First-principles data

Within AM05, monoclinic silver nickelate (AgNiO2) in C2/c is found to have a density of states within about 0.2 eV of the Fermi level of 0.431 states/eV per atom, a spin polarisation near the Fermi level of 30.08 % and a largest spin moment on one atom of 0.557 μB. Experimentally, AgNiO2 (2H hexagonal, charge-ordered sqrt3 x sqrt3 cell, P6322) has an ordered moment of 1.522 μB (for Ni, 4 K, neutron powder diffraction). rhombohedral Sc2In2GaN5 in R3m was studied in HSE06, where its theoretical band gap equals 2.12 eV. Within r2SCANh, Cs3Na6SbAs2O12 in I222 (+4.5% shear strain between [010] and [001]) is found to have a theoretical band gap of 4.37 eV. Within r2SCAN, tetragonal Zn2Sn2Se3Te in P4mm is found to have a density of states within about 0.2 eV of the Fermi level of 0.140 states/eV per atom. Within HSE06+D3(BJ), triclinic C50H48N6O2 in P-1 is found to have a theoretical band gap of 1.30 eV. Within r2SCAN+rVV10, Nb2MoSe4Te2 in P3m1 is found to have a formation energy of -0.76 eV per atom. A sheet of AlB3N2P2 was studied in PET-OMat-S (machine-learned potential), where its mean in-plane Young's modulus of the sheet equals 169.1 N/m. Within DD-r2SCANH, tetragonal NaAu3ZrTe4 in P-42m (-3.6% equibiaxial strain in (100)) is found to have a theoretical band gap of 1.51 eV. Within PBEsol, monoclinic Cu2SO3 in P2_1/c (+1.6% equibiaxial strain in (010)) is found to have a volume of 11.4 Å³ per atom. tetragonal CrRh6Sn in P4/mmm was studied in PBEsol+DMFT, where its largest lasting moment of a d shell in the paramagnet equals 0.929 μB, its largest instantaneous moment of a d shell equals 2.303 μB and its mass enhancement of the quasiparticles equals 1.477. FeNi9Zn2 in P4/mmm (at 7.5 GPa) was studied in MGGAC, where its magnetic moment equals 0.66 μB per atom. Ge5C3 in P-43m was studied in PET-OMat-S (machine-learned potential), where its formation energy equals 0.57 eV per atom. hexagonal YbAu2 in P6/mmm was studied in LAK, where its density of states within about 0.2 eV of the Fermi level equals 0.251 states/eV per atom and its mean Fermi velocity equals 10.00 10⁵ m/s. tetragonal Ti2Ag in I4/mmm (-1.5% axial strain in the [001] direction) was studied in r2SCAN+D3(BJ), where its volume equals 16.7 Å³ per atom. Within DSH, Ruddlesden-Popper barium orthostannate (strained +3% in shear between [110] and [001]) (remark: doubtful: differences from other cells or methods may come from unequal k-meshes, smearings or other settings) is found to have a theoretical smallest direct gap of 5.956 eV. tetragonal Cs2TeCl4Br2 in I4/mmm was studied in r2SCAN, where its formation energy equals -1.48 eV per atom.